TiSnS4, ultrathin sheet, ε_biax = +3% in plane
functional: PBE+SOC
calculated lowest direct bandgap: 0.655 eV

BiSbSeTe2, ultrathin sheet
functional: HSE06@PBE
calculated lowest direct bandgap: 1.420 eV

ordered BiSbTe1.5Se1.5, ultrathin sheet, ε_biax = +0.8% in plane
functional: HSE06@PBE
calculated lowest direct bandgap: 1.113 eV

ordered YSc0.5Ga0.5N2 (No. 166)
functional: revPBE+SOC
calculated lowest direct bandgap: 1.433 eV

ScBN2 (No. 160), with the lattice vectors of AlBN2
functional: rSCAN
calculated lowest direct bandgap: 3.256 eV

Ba2SnTiO6 (No. 99), Pm starting geometry
functional: HSE
calculated lowest direct bandgap: 4.628 eV

ordered Ge0.5Si0.5O2 (No. 4), uniaxial strain ε = +1% along [100]
functional: HSEsol
calculated lowest direct bandgap: 6.442 eV

ZrCl4 (P2/c)
functional: HSE06@PBE
calculated lowest direct bandgap: 5.209 eV

TiSi2O6 (C2), +1.6% biaxial strain in the (001) plane
functional: GGA-PBEsol
calculated lowest direct bandgap: 4.250 eV

zincblende magnesium monosulfide
functional: HSE06@PBE
calculated lowest direct bandgap: 4.363 eV

B1 strontium monoselenide
functional: SCAN
calculated lowest direct bandgap: 3.227 eV
experiment: smallest direct gap = 4.47 eV (NaCl type, single crystal, 2 K, direct gap at X point)

SnSb2Te4, ultrathin sheet, ε_biax = +1% in plane
functional: PBE+SOC
calculated lowest direct bandgap: 0.535 eV

dicesium telluride (No. 225)
functional: GGA-PBE
calculated lowest direct bandgap: 2.223 eV
experiment: Cs2Te (Pnma): band gap = 3.3 eV

InGaAl2N4 (P3m1)
functional: GGA-PBE
calculated lowest direct bandgap: 1.181 eV

silicon monophosphide, ultrathin sheet
functional: PBEsol+D3(BJ)
calculated lowest direct bandgap: 1.649 eV

ordered AlSe0.5S0.5 (No. 164)
functional: GW (G0W0 from PBE)
calculated lowest direct bandgap: 3.281 eV

Y4InN5 (R-3m)
functional: PBEsol0
calculated lowest direct bandgap: 2.807 eV

ordered AlP0.25As0.75 (No. 215), uniaxial strain ε = -2% along [001]
functional: PBEsol+SOC
calculated lowest direct bandgap: 1.021 eV

ordered NaCl0.8Br0.2 (No. 166)
functional: GGA-PBEsol
calculated lowest direct bandgap: 4.159 eV

wurtzite MgTe (P63mc), -3.6% biaxial strain in the (0001) plane
functional: GW (G0W0 from PBEsol)
calculated lowest direct bandgap: 3.594 eV
experiment: unstrained MgTe (β, wurtzite, P63mc): band gap = 3.49 eV (direct)

BaSrTi2O6 (Fm-3m)
functional: rSCAN
calculated lowest direct bandgap: 2.079 eV
experiment: BaSrTi2O6 (alloy, Pm-3m): smallest direct gap = 3.96 eV (film, optical transmittance)

ordered Cd0.5Hg0.5S (No. 156)
functional: HSE06@PBE
calculated lowest direct bandgap: 1.164 eV

Cs4TiSe4 (No. 215)
functional: GGA-PBEsol
calculated lowest direct bandgap: 2.178 eV

wurtzite GaN (P63mc), +5.4% shear strain between [0001] and [11-20]
functional: HSE06@PBE
calculated lowest direct bandgap: 2.762 eV
experiment: unstrained GaN (wurtzite, P63mc): band gap = 3.4 eV (at Γ)